DFT results

1. MgZnTe2 (Pmn2_1, orthorhombic): LDA calculated electronic band gap 1.37 eV
2. manganese disulfide (MnS2) (Pa-3, cubic), magnetic moments reversed on every other (001) plane: LDA calculated electronic band gap 0.00 eV
3. InGaSeTe, two-dimensional structure: PBE calculated electronic band gap 0.45 eV
4. Ba2HfPbO6 (P4/mmm, tetragonal), +1.5% biaxial (001) strain at constant perpendicular cell length: HSE06@PBE (remark: doubtful: the step to a band edge, which was taken from another method's bands, may not hold here) calculated electronic band gap 1.67 eV
5. HfSnO4 (R-3m, rhombohedral), in the HfTiO4 lattice: PBE calculated electronic band gap 2.91 eV
6. NiFePBr, two-dimensional structure, uniaxially strained in-plane by +1.6%, normal to a shortest lattice vector: LDA calculated electronic band gap 0.00 eV
7. BN (P-6m2), -3% uniaxial strain along [11-20]: HSE06@PBE calculated electronic band gap 5.61 eV; vs measured: unstrained BN (P-6m2): optical gap = 6.04 eV (deep-UV cryogenic micro-photoluminescence of the exciton)
8. NaAlH4 (I41/a), -4.5% biaxial strain in the (001) plane, other dimensions held: HSE06@PBE calculated electronic band gap 5.67 eV
9. Ga4TeSe3 (P3m1, trigonal), -0.5% uniaxial deformation along [0001]: GW (G0W0@PBE) calculated electronic band gap 1.10 eV
10. InGaSTe (Fmmm, orthorhombic): optB88-vdW calculated electronic band gap 0.00 eV
11. Hf2VN3 (Immm, orthorhombic), spin-unpolarized: HSEsol calculated electronic band gap 0.00 eV
12. carbon dioxide (CO2) (C2, monoclinic), (001)-plane biaxial strain: -4.5%: HSE06@PBE calculated electronic band gap 10.05 eV